First-principles data

KZrF5 in Immm, neutral O interstitial, 28-atom cell by DD-RSH-CAM → theoretical max. energy gap near E$_{F}$ 12.02 eV, theoretical ε(lowest unoccupied) − ε(highest occupied) 12.02 eV
InCd$_{2}$SbO$_{6}$ in R3, no. 146 by M05-2X → theoretical max. energy gap near E$_{F}$ 6.034 eV, theoretical ε(lowest unoccupied) − ε(highest occupied) 6.034 eV
Si$_{2}$C$_{3}$ in Cm, no. 8, $\mathrm{V_{C}}^{0}$ defect (site 3 of 6), 50-atom cell by HSE12 → theoretical max. energy gap near E$_{F}$ 0.695 eV, theoretical ε(lowest unoccupied) − ε(highest occupied) 0.695 eV
MnCaCs$_{2}$F$_{6}$ in Fm$\bar{3}$m, no. 225, $\mathrm{V_{F}}^{0}$ defect, 30-atom cell by HSE06 (remark: doubtful: the moment doesn't fit the electron count, so bands are partly filled on this k-mesh) → theoretical max. energy gap near E$_{F}$ 3.123 eV, theoretical ε(lowest unoccupied) − ε(highest occupied) 0.000 eV, net spin magnetic moment per cell 14.5 μB, maximum local spin moment 4.498 μB
FeCuI$_{4}$ in C2, no. 5, $\mathrm{V_{I}}^{0}$ defect (site 2 of 2), 36-atom cell by r2SCAN → theoretical max. energy gap near E$_{F}$ 0.438 eV, theoretical ε(lowest unoccupied) − ε(highest occupied) 0.196 eV
Sn$_{2}$GeSi$_{9}$ in P1, no. 1, $\mathrm{Ge_{Si}}^{0}$ defect (site 6 of 9), 24-atom cell by HSE06 → theoretical max. energy gap near E$_{F}$ 0.769 eV, theoretical ε(lowest unoccupied) − ε(highest occupied) 0.769 eV
AlIn$_{2}$As$_{3}$ in Pm, no. 6, $\mathrm{Fe_{Al}}$ defect (site 1 of 2), 1 in 4 by HSE03 → theoretical max. energy gap near E$_{F}$ 0.469 eV, theoretical ε(lowest unoccupied) − ε(highest occupied) 0.469 eV, net spin magnetic moment per cell 5 μB, maximum local spin moment 3.830 μB
α-PbO in P4/nmm, no. 129, $\mathrm{Ag_{Pb}}$ defect, 25% Ag by LDA → theoretical max. energy gap near E$_{F}$ 0.280 eV, theoretical ε(lowest unoccupied) − ε(highest occupied) 0.000 eV [experiment: undoped PbO (litharge (α, tetragonal), P4/nmm): band gap 1.9 eV]
BiLi$_{2}$SbTe$_{4}$ in P2/m, no. 10, $\mathrm{Sb_{Te}}^{0}$ defect (next to 2 Bi, 3 Li and 1 Sb), 32-atom cell by HSE06 → theoretical max. energy gap near E$_{F}$ 1.185 eV, theoretical ε(lowest unoccupied) − ε(highest occupied) 0.000 eV
post-perovskite MgGeO$_{3}$, $\mathrm{In_{Ge}}$ defect, 8.33% In by HSE12s → theoretical max. energy gap near E$_{F}$ 4.577 eV, theoretical ε(lowest unoccupied) − ε(highest occupied) 0.218 eV, net spin magnetic moment per cell 1 μB, maximum local spin moment 0.192 μB [experiment: undoped MgGeO3 (Pbca): optical gap 5.68 eV (polycrystal, 295 K, diffuse reflectance)]
Cu$_{3}$BaO$_{4}$ in Cmmm, no. 65, $\mathrm{Li_{Cu}}$ defect (site 1 of 2), 16.7% Li by HSE06 (remark: doubtful) → theoretical max. energy gap near E$_{F}$ 1.160 eV, net spin magnetic moment per cell 1.999 μB, maximum local spin moment 0.655 μB
MgHfO3 in R-3, neutral Xe interstitial, 70-atom cell by HSE06 → theoretical max. energy gap near E$_{F}$ 5.280 eV, theoretical ε(lowest unoccupied) − ε(highest occupied) 5.280 eV